Computed values

| Crystal | Symmetry | Case | Method | Remark | Result | measured |
|---|---|---|---|---|---|---|
| SnSi5C6 | R3 | - | r2SCAN | - | harmonic mean of the directional hole effective masses 0.630 m_0 | - |
| Ca2Zn2S3Se | P3m1 | - | PBEsol | - | average volume per atom 25.3 A^3/atom | - |
| rubidium ytterbium selenide RbYbSe2 | R-3m | (0001)-plane biaxial strain: +1% | HSE06 | - | c-axis length 23.67 Å; density ρ 5.761 g/cm^3; perpendicular strain ε⊥ along the (0001) normal -0.605 % | unstrained RbYbSe2 (R-3m): a = 4.137, c = 23.643 Å (single crystal, 200 K, single-crystal X-ray diffraction) |
| intermetallic Fe8Pt6CoPd | P-1 | at 15 GPa | PBEsol | - | N(E) within ~0.4 eV of EF 0.917 states/eV per atom; electron spin polarization in an energy window around EF -9.57 %; largest atomic spin magnetic moment 2.772 μ_B | - |
| intermetallic RhNi3Cu4 | I4/mmm | at 20 GPa | WC | - | magnetic moment per atom 0.12 μB per atom | - |
| AgAlGeS4 | P1 | - | PET-MAD-S 1.6 (machine-learned potential) | - | average volume per atom 22.8 A^3/atom | - |
| zirconium titanium platinum selenide Zr2TiPtSe8 | P2/m | at 1 GPa | r2SCAN+D3(BJ) | - | maximum first-shell Zr–neighbour separation r_max 2.686 Å; volumetric change -2.856 % | - |
| intermetallic TaTi5Fe4Cu2 | I4/mmm | - | PBEsol | - | average volume per atom 13.2 A^3/atom | - |
| HfSn2S4Se2 | P-3m1 | - | HSE06+D3(BJ) | - | calculated minimum direct band gap 2.041 eV; median optical excitation energy 5.833 eV | - |
| Cs2K2ZrSe4 | C222 | - | r2SCAN | - | E_form -1.46 eV atom⁻¹ | - |
| intermetallic Sc2Rh4ZnIn | R-3m | - | r2SCAN | - | average volume per atom 15.6 A^3/atom | - |
| hexagonal epsilon-NbN | - | at 1.5 GPa | HSE06 | - | N(E) within ~0.2 eV of EF 0.400 states/eV per atom | - |
| calcium zinc vanadium oxide CaZnV2O7 | C2 | - | HSE06 | - | average volume per atom 13.3 A^3/atom | - |
| intermetallic Ta2V3W | R-3m | (11-20)-plane biaxial strain: -2% | HSE06 | - | calculated electronic band gap 0.00 eV | - |
| Al2GeS | I-42d | at 2 GPa | HSE06 | - | strong optical absorption onset E_onset at 10 μm⁻¹ 2.817 eV; power reflection coefficient at 589 nm 28.60 %; refractive index at 589 nm 3.299; extinction coefficient at 589 nm 0.008; refractive index at 193 nm 1.879; extinction coefficient at 193 nm 2.311 | - |
| C18H4Cl4N4S4 | P-1 | - | r2SCAN+rVV10 | - | calculated minimum direct band gap 1.521 eV | - |
| niobium tin selenide NbSnSe4 | - | 2D form, in-plane strain: +3%, biaxial | WC | - | calculated electronic band gap 0.00 eV | - |
| tin gold hydride SnAu2H8 | P-1 | uniaxial strain ε = +1.6% along [100] | LDA | - | calculated electronic band gap 0.00 eV | - |
| C7H4Br2S | P21/m | - | HSE06+D3(BJ) | - | average volume per atom 13.9 A^3/atom | - |
| calcium yttrium zirconium oxide CaY2ZrO6 | R3 | sheared by +4.5% between the [0001] and [11-20] axes | r2SCAN | - | ΔE vs. the undeformed cell 5.814 meV/atom; shear stress σs 2.930 GPa | - |
| TiPtSe4 | P-3m1 | - | optB88-vdW | - | N(E) within ~0.4 eV of EF 0.329 states/eV per atom | - |
| TiSiC2 | P63mc | sheared by +2.4% between the [0001] and [11-20] axes | PBEsol | doubtful | ⟨ε∞⟩ 15.14; directionally averaged long-wavelength refractive index 3.891 | - |
| intermetallic CoCu2 | P-3m1 | - | mBEEF | - | magnetic moment per atom 0.59 μB per atom | - |
| niobium chromium carbide Nb3CrC3 | R3m | (0001)-plane biaxial strain: +1.5% | PET-MAD-S 1.6 (machine-learned potential) | - | ΔE vs. the undeformed cell 6.480 meV/atom; average in-plane stress (tensile positive) 5.798 GPa | - |
| intermetallic Ta6FeAlGa | P-6 | uniaxial strain ε = +1% along [0001] | PET-MAD-S 1.6 (machine-learned potential) | - | average volume per atom 16.6 A^3/atom | - |
| intermetallic Pt2Cu2Zn | R-3m | - | PBEsol | - | average volume per atom 13.4 A^3/atom | - |
| Mn2IrRh2PtAl2 | P-4m2 | P-4m2 order with 100% unlike pairs | HSEsol | - | magnetic moment per atom 1.18 μB per atom | - |
| HgS | Pnma | - | PBEsol+D3 | - | calculated minimum direct band gap 2.005 eV | HgS (P3121): band gap 2.1 eV (red form) |
| intermetallic Co7Ga | I4/mmm | - | HSE06 | - | magnetic moment per atom 1.56 μB per atom | - |
| BeZnSeTe | Pmm2 | - | r2SCAN | without LO-TO splitting | highest phonon wavenumber at q = 0 (without LO–TO splitting) 483 1/cm | - |
| intermetallic CdCrRh4Ga2 | P4/mmm | - | r2SCAN+rVV10 | doubtful: the average over energy may be far from the value at the Fermi level itself, and can even change the other way | N(E) within ~0.4 eV of EF 0.423 states/eV per atom | - |
| rhenium chloride ReCl6 | P-31m | (0001)-plane biaxial strain: -2% | r2SCAN+rVV10 | - | perpendicular strain ε⊥ along the (0001) normal 0.598 % | - |